KMnBi (P4/nmm): calculated and measured properties

Lattice constant a. Calculations give 4.612 Å with PBEsol and 4.759 Å with r2SCAN. Experiment gives 4.747 Å (295 K, neutron powder diffraction) and 4.723 Å (powder, 8.5 K, neutron diffraction).

Lattice constant c. Calculations give 8.306 Å with PBEsol and 8.315 Å with r2SCAN. Experiment gives 8.314 Å (295 K, neutron powder diffraction).